formula	symmetry	system	measured	functional	remark	maximum zone-center phonon frequency (no LO-TO splitting) [cm-1]
tausonite (SrTiO3)	-	under +2.25% shear between [110] and [001]	unstrained SrTiO3 (cubic perovskite, Pm-3m): highest zone-centre phonon = 544 cm⁻¹ (single crystal, 300 K, infrared ellipsometry)	r2SCAN	without LO-TO splitting	545
Nb2VMn3	P4/mmm, no. 123	+2% (110) biaxial strain	-	MACE-MPA-0 (machine-learned potential)	without LO-TO splitting	265
Y2OH4	R-3m, no. 166	-	-	r2SCAN+D3(BJ)	without LO-TO splitting	1509
MgIn2SeSTe2	P1	-	-	PBEsol	without LO-TO splitting	313
ScRuRh2B	P4/mmm, no. 123	-	-	MACE-MPA-0 (machine-learned potential)	without LO-TO splitting	573
In3AlAs4	P-43m, no. 215	-	-	PBEsol	without LO-TO splitting	326
A-Gd2O3	-	-	Gd2O3 (Ia-3): highest zone-centre phonon = 569 cm⁻¹ (powder, Raman)	rigid-ion Morse (force field)	without LO-TO splitting	496
Mo5Ge2Si3	P4/mmm, no. 123	-	-	PET-OMAD-S (machine-learned potential)	without LO-TO splitting	311
TaVIr2	I-4m2, no. 119	fixed TaCoIr2 cell	-	PET-OMat-S (machine-learned potential)	without LO-TO splitting	264
Li2SiSe3	Cc, no. 9	-	-	PET-OMat-S (machine-learned potential)	without LO-TO splitting	460
delafossite AgInO2	R-3m	-3% uniaxial strain along [11-20]	unstrained AgInO2 (3-layer polytype, R-3m): highest zone-centre phonon = 614 cm⁻¹ (powder, Raman)	HSE06	without LO-TO splitting	622
cubic perovskite BaMoO3	-	-	-	WC	without LO-TO splitting	540
Ge5Si7	P3m1, no. 156	-	-	PET-OMAD-S (machine-learned potential)	without LO-TO splitting	479
Y2IrSi	Amm2, no. 38	uniaxial strain ∥ [001]: -2%	-	PET-OMat-S (machine-learned potential)	without LO-TO splitting	314
AlNbO4	Pnc2, no. 30	-	-	PBEsol	without LO-TO splitting	865
TiVNi2Si4	P4/mmm	-	-	PET-OMat-S (machine-learned potential)	without LO-TO splitting	383
CuHg2InSe4	I-4, no. 82	-	-	SevenNet-l3i5 (machine-learned potential)	without LO-TO splitting	196
V2MoCr	F-43m, no. 216	-1.5% (001) biaxial strain	-	PBEsol	without LO-TO splitting	326
D03 Fe3Ga	-	under +2.25% shear between [001] and [110]	-	SevenNet-l3i5 (machine-learned potential)	without LO-TO splitting	247
antifluorite Mg2Si	-	ε_biax = +3% in the (110) plane, all other strains zero	unstrained Mg2Si (Fm-3m): highest zone-centre phonon = 266.9 cm⁻¹ (300 K, infrared-active TO mode)	PBEsol+D3(BJ)	without LO-TO splitting	285
Nb5Mo	P4/mmm, no. 123	-	-	PET-OMat-S (machine-learned potential)	without LO-TO splitting	234
V2Al	Cmcm, no. 63	+1% (010) biaxial strain	-	HSE06	without LO-TO splitting	387
InPO4	I4_1/amd, no. 141	-	-	PBEsol	without LO-TO splitting	1027
Cu3Ni3Sn2	Fmmm	+3% biaxial strain in the (100) plane, other dimensions held	-	PBEsol	without LO-TO splitting	219